Simulation summary

ordered In0.8Ga0.2P0.6As0.4 (Imm2, orthorhombic)
functional: HSE06
theoretical band gap Eg: 0.96 eV

CsK2Au3Br6 (C2/m, monoclinic)
functional: HSE06
theoretical band gap Eg: 4.45 eV

ordered SnSSe0.5Te0.5 (P3m1, trigonal), at the lattice parameters of Zr2S2SeTe
functional: HSE06
theoretical band gap Eg: 0.00 eV

MgZn2In2O6 (R3m, rhombohedral), +2% biaxial strain parallel to (11-20), zero out-of-plane strain
functional: AM05
theoretical band gap Eg: 1.05 eV

MnP-type NiSi, +1.5% biaxial strain parallel to (001)
functional: HSE12s
remark: doubtful: it relaxed to a cell whose proportions differ from the given one's by over 8%
theoretical band gap Eg: 0.00 eV
measured: unstrained NiSi (Pnma): band gap = 0 eV (a metal, no gap)

CaBiO2Cl (Cmcm, orthorhombic)
functional: HSEsol
theoretical band gap Eg: 4.49 eV

CH3Cl (Cmc21, orthorhombic), under 6 GPa pressure
functional: HSE06+D3
theoretical band gap Eg: 7.13 eV

TiAgNiAl (F-43m, cubic)
functional: HSE12s
theoretical band gap Eg: 0.00 eV

Ta3Nb2Au (P4/mmm, tetragonal)
functional: AM05
theoretical band gap Eg: 0.00 eV

Al3GaInN5 (Imm2)
functional: HSE06
theoretical band gap Eg: 3.49 eV

cubic BP, uniaxial [001] strain of -3.6%
functional: r2SCANh
theoretical band gap Eg: 1.23 eV
measured: unstrained BP (F-43m): band gap = 2.0 eV (300 K)

Li2HgSe (Fm-3m)
functional: GW (G₀W₀@HSE06)
theoretical band gap Eg: 0.15 eV

LaPt2AgSi2 (P-3m1)
functional: HISS
theoretical band gap Eg: 0.00 eV

ordered In0.5Al0.5BN2 (Pm, monoclinic), uniaxial [001] strain of -2.25%
functional: MS1
theoretical band gap Eg: 2.57 eV

BeMgCd2Te4 (P-42m, tetragonal)
functional: AM05
theoretical band gap Eg: 1.53 eV

IrAgCuGa (F-43m, cubic)
functional: HSE06
theoretical band gap Eg: 0.00 eV

SnSe2 (R-3m, rhombohedral)
functional: DD-RSH-CAM
theoretical band gap Eg: 1.13 eV
measured: SnSe2 (P-3m1): band gap = 1.02 eV

BaRh3B2 (P6/mmm, hexagonal), +2% biaxial strain parallel to (0001), zero out-of-plane strain
functional: PBEsol
theoretical band gap Eg: 0.00 eV

ordered Sn0.25Ge0.75 (R3m, rhombohedral), -0.5% biaxial strain parallel to (0001)
functional: vdW-DF3-opt2
theoretical band gap Eg: 0.00 eV

ordered Cd0.75Hg0.25S0.5Te0.5 (P3m1, trigonal), ε = +2% along [0001], all other strain components zero
functional: r2SCAN+rVV10+SOC
theoretical band gap Eg: 0.00 eV

MgY2ScO (P4/mmm, tetragonal)
functional: PBEsol
theoretical band gap Eg: 0.00 eV

Ga2S2Se (Cc, monoclinic)
functional: HSE06
theoretical band gap Eg: 2.85 eV

Ba2NiSeO6 (Fm-3m, cubic)
functional: r²SCAN
remark: not the ground state
theoretical band gap Eg: 0.68 eV

LaPbSbO6 (P312, trigonal), +2% biaxial strain parallel to (11-20), zero out-of-plane strain
functional: PBEsol+D3
theoretical band gap Eg: 2.03 eV